WPd6Zn (space group P4/mmm) was studied in HSE06, where its density of states within about 0.4 eV of the Fermi level equals 0.268 states/eV per atom.
Experiment gives NiSc (Pm-3m) a formation enthalpy of -89.3 kJ/mol (give or take 0.024, by direct synthesis calorimetry). NiSc (space group #221) was studied in r2SCAN, where its energy of formation equals -0.48 eV per atom.
Ti6PdSb (space group Pm-3) was studied in HSE06, where its bulk modulus equals 139 GPa.
Within HISS, the (001) surface plane of CuYS₂ (space group #19) (12.4 Å film) is found to have a calculated smallest direct gap of 2.567 eV.
A neutral Sn-on-Co antisite (10-fold site) in HfCoSn (space group P-62c) (36-atom cell) was studied in PBEsol, where its density of states within about 0.4 eV of the Fermi level equals 0.439 states/eV per atom.
Within r²SCAN+rVV10, Y2Ni3Cu (space group P63/mmc) is found to have a density of states within about 0.4 eV of the Fermi level of 0.565 states/eV per atom.
The (100) surface of Rh5Ge2Si (space group Pbam) (10.7 Å film) was studied in HSE06, where its density of states within about 0.2 eV of the Fermi level equals 0.431 states/eV per atom.
In₅CuAg₈ (space group #156) was studied in HISS, where its density of states within about 0.4 eV of the Fermi level equals 0.239 states/eV per atom.
The (010) surface of InGa3PAs3 (space group P1) (8.1 Å film) was studied in optPBE-vdW (remark: doubtful: it includes the strain energy of another functional's geometry), where its surface energy equals 0.62 J/m².
Within optB86b-vdW, a neutral Au-on-Mg antisite (11-fold site) in Mg4Au2Zn (space group R-3m) (28-atom cell) is found to have a density of states within about 0.4 eV of the Fermi level of 0.317 states/eV per atom.
The (100) surface of tetragonal CsAuBr3 perovskite (space group I4/mmm) (11.5 Å film) was studied in r2SCAN, where its ionization potential equals 6.45 eV.
Nb₂SrBa₂O₈ (space group #166) was studied in r2SCAN, where its volume equals 17.0 Å³ per atom.
Hg₄SeS₃ (space group #8) was studied in LDA (remark: doubtful: it includes the strain energy of another functional's geometry), where its energy of mixing from HgSe and HgS in the P63mc structure equals 4.522 meV/atom.
Within WC, InZn₂La₄ (space group #166) is found to have a calculated band gap of 0.00 eV.
Within MACE-MPA-0 (machine-learned potential), a neutral Sn monovacancy (V_Sn) in Sn₂MoNb₅ (space group #115) (32-atom cell, from the pure elements) is found to have a defect formation energy of 3.88 eV.
A neutral Hf monovacancy (V_Hf) (site 1 of 2) in NbHf₄C₅ (space group #12) (30-atom cell) was studied in r²SCAN+SOC, where its density of states within about 0.4 eV of the Fermi level equals 0.313 states/eV per atom.